AuCu3-type ScGa3 was studied in RPBE (remark: not checked against measurements), where its EPC constant λ equals 0.640, its electron–phonon transport coupling parameter equals 0.642 and its ωln (log-averaged phonon frequency) equals 15.0 meV. In the lab, ScGa3 (Pm-3m) shows an electron–phonon coupling constant of 0.45 (by McMillan's formula, inverted McMillan formula from Tc and the Debye temperature).
An ordered monolayer of the thiol C11H24OS (R-SH → RS* + H*, R = 11-hydroxyundecyl, H* on a surface anion) on clean anatase TiO2(101) surface (3.45 molecules per nm², 2 per cell) was studied in rev-vdW-DF2 (remark: this kind of calculation missed its lab check; such changes were mostly too negative; protons moved, so the layer isn't quite the equation's product), where its surface-dipole contribution to the work function change on coating (vacuum-level step, no band bending) equals -0.78 eV.
Within r2SCAN+rVV10, an adsorbed cobalt cluster of 5 atoms on clean GaN(10-10) (unreacted with the surface) (remark: this method missed its lab check; its magnetic state differs between methods) is found to have an energy of the heaped or upright form less the flat-lying form of 0.44 eV.
Within ωB97X-D3(BJ), gaseous HOCH2CH2OH (name: ethylene glycol) is found to have a minimum Hirshfeld charge on a single OH group of -0.08 e, a Hirshfeld charge of the most positive OH group of -0.06 e, a minimum Hirshfeld charge on a single CH2 group of 0.06 e and a Hirshfeld charge of the most positive CH2 group of 0.08 e.
the gas-phase insertion TS for SiCl4 + SiF2 → SiCl3SiClF2 (singlet path) was studied in ωB97X-D3(BJ), where its imaginary frequency magnitude equals 161 cm⁻¹ and its overall charge on the first reactant's atoms by Hirshfeld (stockholder) partitioning equals -0.03 e.
Within DD-PBE0 on HSE06 geometries, interstitial phosphorus (P_i) in InP (charge 0, spin 1/2, about Cs symmetry, nucleus: In with 4 P at 2.45 to 2.60 Å, 2.45 Å from the atom with the most spin) is found to have a ∫(ρ↑ − ρ↓) dV over the atom's Voronoi cell of 0.009 electrons.
Within HSE06 (relaxed in HSE06), an interstitial O2 molecule in amorphous In-Ga-Zn oxide (In:Ga:Zn = 2:3:1) (at a site beside a void where it rests at charge 0 as a triplet O2 molecule, with O bonded to no metal, and O bonded to no metal) (remark: a learned potential made the glass; not checked against measurements, and a related check on crystals missed; one site in one model; includes a lasting rearrangement of the glass) is found to have an effective Hubbard correlation energy U of the defect of -0.08 eV.
A copper interstitial defect (Cu_i) in rhombohedral LaAlO3 (in the lowest form on its migration path) was studied in GGA-PBEsol (remark: rough, as the host's stress is far from linear; the supercell may bias an open shell's anisotropy; depends on the cell's size; not checked against measurements), where its lowest principal value of the elastic dipole tensor for q = +2, EF = E_VBM (positive = expansive) equals 11.2 eV, its median eigenvalue of Pij for q = +2 and EF = Ev (positive = lattice expansion) equals 15.8 eV and its largest elastic dipole eigenvalue at charge +2, Fermi energy at the valence-band maximum (positive if the lattice expands) equals 30.8 eV.
A freestanding [111]-oriented nanowire, 0.56 nm in diameter, of Au (#225) (10 atoms per repeat, 300 K, current along the wire) was studied in PBEsol + non-self-consistent spin-orbit coupling on rescaled r2SCAN geometries (remark: not checked against measurements; partly reconstructed from the ideal cut), where its ballistic conductance G with a rigid -0.2 eV shift of the Fermi level equals 2.93 G₀, its ballistic conductance G with a rigid -0.1 eV shift of the Fermi level equals 3.00 G₀, its ballistic conductance G with a rigid +0.1 eV shift of the Fermi level equals 2.97 G₀ and its ballistic conductance G with a rigid +0.2 eV shift of the Fermi level equals 2.62 G₀.
Within r2SCAN+rVV10, the reaction BCl3 → BCl2* + Cl* (dissociative adsorption) on bare Cu(111) (0.88 nm² cell) is found to have a ZPE(TS) − ZPE(adsorbed state) of -0.02 eV, a ZPE correction to the apparent activation barrier, measured from the separated reactants of -0.04 eV, a zero-point energy correction to the adsorption energy before reaction of -0.02 eV and a ZPE contribution to the overall reaction energy, from the separated reactants to the product of -0.04 eV.
Within r2SCAN with HSE06 band edges, Ga on Zr's site in ZrO2 (P42/nmc) (remark: this method missed its lab check on levels) is found to have a zero-phonon line for electron capture in charge state 0 of 4.80 eV, a lattice relaxation energy for electron capture by the 0 charge state of 1.41 eV, a mean energy of the phonons coupled to electron capture by a center of charge 0 of 50 meV, a Huang–Rhys factor (lower bound) for electron capture in the 0 charge state of 28.3, a classical electron capture barrier for charge state 0 of 2.04 eV and a PL FWHM (300 K, electron capture, initial charge 0) of 0.72 eV.
Within LC-ωPBE-D3(BJ)/SMD//B3LYP-D4 with no outer waters, the aqueous conversion of [Fe(C2H5NO2)(OH)(H2O)4]²⁺ (octahedral, sextet, ligand bound by 1 carboxyl O, protonated at amine N) to [Fe(C2H4NO2)(H2O)4]²⁺ (octahedral, sextet, ligand bound by 1 amine N and 1 carboxyl O) (balanced by liquid water; ligand, in any protonation state: glycinate) (remark: not checked against measurements) is found to have a ΔG°(25 °C) of 7.9 kJ mol⁻¹.